K3V3O6(AsO4)2 (P31m, trigonal) by r²SCAN => volume 15.0 Å³/atom; vs expt.: K3V3O6(AsO4)2 (Pnma): volume 14.89 Å³/atom (298 K, diffraction)
half-Heusler YNiBi by r²SCAN => volume 22.4 Å³/atom
NbSeCl (C2/m) by r2SCAN+D4 => volume 22.4 Å³/atom
LiAuSn (P63/mmc) by r²SCAN => volume 19.3 Å³/atom; vs expt.: volume 19.01 Å³/atom (diffraction)
sodium scandium telluride NaScTe2 (I41/amd, tetragonal) by r²SCAN => volume 28.4 Å³/atom
Ti3Pd5 intermetallic (P4/mmm, tetragonal) by r²SCAN => volume 15.3 Å³/atom
lithium yttrium rhodium hydride LiYRh4H (F-43m, cubic) by PBEsol => volume 14.9 Å³/atom
half-Heusler TiRuSb by r²SCAN => volume 19.2 Å³/atom